First-principles data

Formula, Space group, Case, Method, Result, experiment
Cu4KP2, "R-3m, No. 166", "wavelength: 633, thickness: 10", r²SCAN+rVV10, least plasma energy over polarisations 0.18 eV; width of the clear window above the lowest plasmon 0.07 eV; reflectance at 633 nm 33 %; plasmonic quality −ε1/ε2 at 633 nm 0.00; lightness L* 67; redness a* -3, -
TlKSb2Te4, "R-3m, No. 166", -, HSE06, calculated band gap 0.75 eV, -
VKO3, "Pbcm, No. 57", -, HSE06, calculated least direct gap 4.66 eV, "band gap 3.1 eV (powder, 295 K, diffuse reflectance)"
KSbB2O6, "P-3, No. 147", -, r2SCAN, density 3.30 g/cm³; cohesive energy 5.44 eV/atom, -
chalcopyrite SnZnSb2, -, -, r2SCAN, volume 31.5 Å³ per atom, -
Rb2SrTe2O6, "P-3, No. 147", -, r2SCAN, density 3.76 g/cm³; energy above competing phases 28 meV/atom; cohesive energy 4.07 eV/atom, -
Pt4Pd4Mo, "I4/mmm, No. 139", -, linear response in PBEsol, electron-phonon coupling λ 0.22, -
Na2ZnSiSe4, Pc, -, r²SCAN+rVV10, volume 24.5 Å³ per atom, -